## ordered In0.125Ga0.875Te0.375Se0.625 [#156], P(Se) (site 3 of 5), site fraction 1/15
HSE06+D3(BJ) results
calculated largest Eg near the Fermi energy: 0.440 eV
calculated energy gap between occupied and unoccupied states: 0.000 eV

## CaNiGa6 [#123], In(Ga) (9-fold site), site fraction 1/24
BEEF-vdW results
density of states within about 0.4 eV of the Fermi energy: 0.282 states/eV per atom

## Ru4NiAl5 [#12]
r²SCAN results
density: 7.654 g/cm³
average nearest-neighbor distance ⟨dNN⟩: 2.534 Å
length of lattice vector a: 12.57 Å
unit-cell parameter b: 4.188 Å
unit-cell parameter c: 5.122 Å
β angle of the conventional unit cell: 105.9 °

## Pt2CuZn [#123], neutral v(Pt), 32 atoms per supercell
r²SCAN results
density of states within about 0.4 eV of the Fermi energy: 0.502 states/eV per atom

## HfO2 [#60], F(O), site fraction 1/16
PBEsol results
calculated largest Eg near the Fermi energy: 4.478 eV
calculated energy gap between occupied and unoccupied states: 0.000 eV
experiment: undoped HfO2 (phase not stated): band gap 5.65 eV (300 K)

## Fe2CoPd9 [#123], Pt(Pd) (site 1 of 4), site fraction 1/36
PBEsol results
substitutional energy: -0.18 eV

## In5Ge [#65]
PBEsol results
cell volume per atom: 24.2 Å3/atom

## ordered GeSe0.5Te0.5 [#160]
r²SCAN results
mh* (harmonic average over directions): 0.251 m_0

## FeSi-type RuSi [#198], Ca(Ru), site fraction 1/16
HISS results
calculated largest Eg near the Fermi energy: 0.779 eV
calculated energy gap between occupied and unoccupied states: 0.779 eV
experiment: undoped RuSi (P213): band gap 0.26 eV (electrical transport)

## Mg2Cu4SiGeS6Se2 [Cm]
r²SCAN results
effective mass of electrons: 0.28 m_0

## TiPd [#123]
SCAN+rVV10 results
remark: doubtful: it includes the strain energy of another functional's geometry
formation energy from the elements: -0.62 eV atom⁻¹

## W3Ni2N [#213], neutral v(W), 24 atoms per supercell
PBEsol+DMFT results
largest long-lived d-shell local moment in the paramagnetic state: 0.099 μB
maximum short-time (τ = 0) d-shell moment: 1.065 μB

## ordered Sc0.5In0.5N [#99], neutral v(In) (site 1 of 3), 48 atoms per supercell
r²SCAN results
mean outward relaxation of the nearest neighbours around the defect: 0.095 Å
largest displacement magnitude among host-lattice atoms: 0.106 Å

## Zr2NbTe6 [#12], 2D sheet, 1L
r2SCAN+D3(BJ) results
density of states within about 0.2 eV of the Fermi energy: 0.483 states/eV per atom

## Pb3CdSSe3 [#1], Ga(Cd), site fraction 1/4
HSE06 results
calculated energy gap between occupied and unoccupied states: 0.000 eV

## ordered Cd0.1Hg0.1Zn0.8Se0.6Te0.4 [#5]
r²SCAN results
mh* (harmonic average over directions): 0.244 m_0
energy relative to the composition-weighted average of CdZn4Se3Te2 and HgZn4Se3Te2 in their Imm2 forms: -0.150 meV/atom

## PtAu [P63/mmc], (10-10) surface, 14.5 Å film
HSE06 results
remark: doubtful: it includes the strain energy of another functional's geometry
surface energy per unit area: 1.12 J m-2

## MgCu2SiSe4 [Pmn21], S substituting for Se (site 1 of 3), 1 in 16
SG4 results
calculated largest Eg near the Fermi energy: 0.952 eV
calculated energy gap between occupied and unoccupied states: 0.952 eV

## Ba2Pt3 [#64], (110) face, 4.9 Å thick layer
AM05 results
remark: doubtful: it includes the strain energy of another functional's geometry
surface energy per unit area: 1.15 J m-2

## ordered Sn0.75Ge0.25Se [#13], (010) face, 16.6 Å thick layer
PBEsol results
ionization potential: 4.42 eV

## CdI2-type HfTe2, Sr(Hf), site fraction 1/9
rVV10 results
density of states within about 0.4 eV of the Fermi energy: 0.307 states/eV per atom

## Sr3AlO4H [I4/mcm], neutral Sr vacancy (10-fold site), 36-atom cell, from the pure elements
r²SCAN results
formation energy: 8.65 eV

## SrGeV2O8 [P-3], neutral V vacancy, 36-atom cell
MS1 results
calculated largest Eg near the Fermi energy: 1.439 eV
calculated energy gap between occupied and unoccupied states: 1.439 eV

## ordered PbS0.25Te0.75 [#2]
r²SCAN results
length of lattice vector a: 4.523 Å
unit-cell parameter b: 7.817 Å
unit-cell parameter c: 7.830 Å
density: 7.909 g/cm³
average nearest-neighbor distance ⟨dNN⟩: 3.125 Å
mean bond length at the S site for 6-fold coordination: 3.055 Å

## PtSeTe [#11], (010) face, 7.8 Å thick layer
PBEsol results
surface energy per unit area: 0.97 J m-2

## Hg3Se2Te [#25], neutral v(Se) (site 1 of 3), 24 atoms per supercell
r²SCAN results
mean outward relaxation of the nearest neighbours around the defect: -0.167 Å
largest displacement magnitude among host-lattice atoms: 0.894 Å

## Ga4VO8 [#12], Sn(Ga) (4-fold site), site fraction 1/8
r2SCAN50 results
remark: doubtful
calculated largest Eg near the Fermi energy: 5.595 eV

## TiPtSTe3 [#156], P(S), site fraction 1/4
MS-B86bl results
density of states within about 0.4 eV of the Fermi energy: 0.408 states/eV per atom
total magnetization of the cell: 0.000 μB
highest spin magnetic moment among all atomic sites: 0.000 μB

## In2Al5P4As3 [#160], neutral v(As) (site 3 of 3), 42-atom simulation cell, with respect to the elemental phases
PBEsol results
formation energy: 1.89 eV

## Mg2SiO4 [#227], Pd(Si), site fraction 1/8
AM05+U results
total magnetization of the cell: 1.999 μB
highest spin magnetic moment among all atomic sites: 1.003 μB

## h-W2N3, 2D sheet, 2 layers thick
vdW-DF3-opt2 results
density of states within about 0.2 eV of the Fermi energy: 0.404 states/eV per atom

## NbSi4C5 [#119], N(C) (site 2 of 3), site fraction 1/25
HSE06 results
remark: doubtful: it includes the strain energy of another functional's geometry
substitutional energy: -0.79 eV